SevenNet-0 (machine-learned potential) run on Ga₂BiPO₈ (#65) (remark: without LO-TO splitting) finished: top optical phonon = 757 cm⁻¹
PET-OMAD-S (machine-learned potential) run on Pb₃Zn₃Se₅Te (#156) (remark: without LO-TO splitting) finished: top optical phonon = 210 cm⁻¹
HSE run on FrOsF6 (R-3m) (remark: doubtful: the cell may not be fully relaxed; without LO-TO splitting) finished: top optical phonon = 693 cm⁻¹
PET-OMAD-S+D3(BJ) (machine-learned potential) run on LiInO₂ (lithium indium oxide) (#160) (remark: without LO-TO splitting) finished: top optical phonon = 506 cm⁻¹
rev-vdW-DF2 run on CrSi₂ (chromium disilicide) (#70), +2% biaxial strain in the (001) plane (remark: without LO-TO splitting) finished: top optical phonon = 493 cm⁻¹ [experiment: CrSi2 (P6222): highest zone-centre phonon = 456 cm⁻¹ (the highest Raman-active mode, at 295 K, by Raman spectroscopy, on a single crystal)]
GGA-PBEsol run on ZnMoN2 (P63/mmc) (remark: without LO-TO splitting) finished: top optical phonon = 726 cm⁻¹
SevenNet-0 (machine-learned potential) run on CdTlP₃O₆ (#146) (remark: without LO-TO splitting) finished: top optical phonon = 957 cm⁻¹
r²SCAN run on SnSi₄Ge₂C (#6), +2% biaxial strain in the (001) plane (remark: without LO-TO splitting) finished: top optical phonon = 734 cm⁻¹
PET-OMat-S+D3(BJ) (machine-learned potential) run on CdO (cadmium(II) oxide) (#160), +2% uniaxial strain along [0001], other dimensions held (remark: without LO-TO splitting) finished: top optical phonon = 438 cm⁻¹ [experiment: unstrained CdO (rocksalt, Fm-3m): highest zone-centre phonon = 262 cm⁻¹ (infrared measurements)]
HSE run on Pb₂ScNbO₆ (lead scandium niobate) (#148) (remark: without LO-TO splitting) finished: top optical phonon = 813 cm⁻¹
SevenNet-0 (machine-learned potential) run on Nb₉Fe₂Ru (#12), +2% biaxial strain in the (001) plane, other dimensions held (remark: without LO-TO splitting) finished: top optical phonon = 175 cm⁻¹
GGA-PBEsol run on Sn2Si7C (R3m), -1.5% biaxial strain in the (0001) plane (remark: without LO-TO splitting) finished: top optical phonon = 714 cm⁻¹
r²SCAN run on ScSbO₄ (#88) (remark: without LO-TO splitting) finished: top optical phonon = 753 cm⁻¹
r²SCAN run on Yb₆NbO₁₂ (#148), on the lattice of Y6NbO12 (remark: without LO-TO splitting) finished: top optical phonon = 709 cm⁻¹
PET-OMat-S (machine-learned potential) run on In4Al3As2Sb5 (R3m) (remark: without LO-TO splitting) finished: top optical phonon = 335 cm⁻¹
GGA-PBEsol run on MgCo3Al2 (P4/mmm) (remark: without LO-TO splitting) finished: top optical phonon = 391 cm⁻¹